* CdGa2S4 (Cccm): DFT (PBEsol) calculated energy gap 0.8 eV; vs experiment: CdGa2S4 (I-4): band gap = 3.44 eV (single crystal, photoelectric measurements)
* CuO (P42/mmc): r2SCAN meta-GGA atomic volume 11 A^3/atom; vs experiment: CuO (C2/c): volume = 10.13 Å³/atom (diffraction)
* PTaF8 (Cmmm): PET-MAD-S 1.6+D3(BJ) (machine-learned potential) min. optical phonon freq. at Γ (imag. as negative) -257.6 cm⁻¹
* GeSi11 (C2), +2.25% shear strain between [100] and [010]: Tersoff (force field) strain energy 2.208 meV per atom, τ 1.555 GPa